Computed values

In the lab, CuSiO3 (dehydrated dioptase, R-3) shows a band gap of 3.52 eV (powder, 300 K, UV-VIS reflectance).
Q: What does M05 give for CuSiO3 [Pmma] (remark: not the ground state; doubtful)?
A: The theoretical widest band gap in the vicinity of the Fermi level is 4.191 eV.

Task: estimate the r²SCAN result for Zr₃Ru₂Si₄ [#12].
Answer: formation energy per atom -0.88 eV atom⁻¹

Task: estimate the GGA-PBEsol result for InGa5Sb6 [P1].
Answer: cell length a 4.370 angstrom, b-axis length 7.572 angstrom and c-axis lattice parameter 11.57 angstrom

Q: What does PET-MAD-S 1.6 (machine-learned potential) give for Sb substituting for Ge in Hf4GeC2Bi [P-6m2] (1 in 4)?
A: The substitution energy E_sub is 0.14 eV.

Q: What does r²SCAN give for the Sr₃InO (112̄0) surface [#194] (10.9 Å film)?
A: The theoretical band gap is 0.00 eV.

Task: estimate the HISS result for Cd substituting for Au in Au₂ZnGa₂ [#194] (1 in 12).
Answer: electronic density of states near the Fermi level (within about 0.4 eV) 0.283 states/eV per atom

Q: What does GGA-PBEsol give for ZrCoNiIn [#216]?
A: The net magnetic moment μ is 0.20 Bohr magnetons per atom.

Q: What does LDA give for a neutral vacancy on the Ga sublattice (site 2 of 3) in InGa₅Al₂N₈ [#21] (32-atom cell, from the pure elements) (remark: doubtful: it includes the strain energy of another functional's geometry)?
A: The energy of formation is 7.67 eV.

Q: What does GGA-PBEsol give for the AgHg₂InS₄ (0 1 0) surface [#8] (6.2 Å film)?
A: The theoretical band gap is 1.27 eV.

Q: What does HSE give for the Ti₃MoRh₂ (101̄0) surface [#164] (3.8 Å film)?
A: The electron work function is 3.82 eV.

Task: estimate the LDA result for Ti12Al6CN5 [P-31m] (remark: doubtful: it includes the strain energy of another functional's geometry).
Answer: formation energy per atom -1.41 eV atom⁻¹

Task: estimate the vdW-DF2 result for a neutral native N interstitial in V₂AlN [#166] (28-atom cell, from the pure elements) (remark: doubtful: it includes the strain energy of another functional's geometry).
Answer: energy of formation -1.18 eV

Q: What does HSE give for CdHg₂Zn₂Se₅ [#119]?
A: The formation energy per atom is -0.61 eV atom⁻¹.

Q: What does GGA-PBEsol give for MnAlSi [I4mm]?
A: The elastic modulus C33 is 289.6 GPa, the elastic modulus C44 is 194.3 GPa, the Poisson's ratio ν_H in the Hill approximation is 0.186, the longitudinal acoustic velocity (polycrystalline average) is 8.556 km s⁻¹, the transverse acoustic velocity v_T in polycrystalline form is 5.316 km s⁻¹ and the Debye temperature derived from elastic moduli is 764.0 K.

Task: estimate the GGA-PBEsol result for the (100) surface of Ag3CuIn [Pnma] (7.0 Å film).
Answer: electron work function 4.19 eV

Q: What does HSE give for Ga substituting for In in BiInO₃ [#161] (1 in 8)?
A: The substitution energy E_sub is -0.50 eV.

Q: What does GGA-PBEsol give for the Zr₈Si (0 0 1) surface [#139] (4.2 Å film)?
A: The theoretical band gap is 0.00 eV.

Q: What does GGA-PBEsol give for the (001) surface of YAl3O6 [C2/c] (10.2 Å film)?
A: The specific surface energy is 1.41 J/m².

Q: What does HSE give for the (110) surface of Ta4MoCr [P4/mmm] (4.5 Å film)?
A: The theoretical band gap is 0.00 eV.

Task: estimate the LDA result for a neutral Ga vacancy (4-fold site) in ZnGa5O8 [I-4m2] (28-atom cell, from the pure elements) (remark: doubtful: it includes the strain energy of another functional's geometry).
Answer: energy of formation 2.23 eV

Q: What does HSE12 give for Ga substituting for C in CuBC₄N₄ [#215] (1 in 16)?
A: The theoretical highest occupied to lowest unoccupied eigenvalue gap is 2.880 eV, the cell spin magnetic moment is 1 μ_B and the largest local spin magnetic moment μ_spin is 0.428 μ_B.

Task: estimate the GGA-PBEsol result for Zn substituting for Al (site 7 of 7) in Ti₅Al₁₁ [#99] (1 in 22).
Answer: electronic density of states near the Fermi level (within about 0.4 eV) 0.487 states/eV per atom

Task: estimate the r²SCAN result for the CaPtSiGe₂ (1 0 0) surface [#107] (8.7 Å film).
Answer: specific surface energy 0.81 J/m²

Q: What does r²SCAN+D3(BJ)-ATM give for a freestanding sheet of Hf₃S₂SeTe₃ [#8] (1 layer)?
A: The energy of cleavage is 0.25 J/m².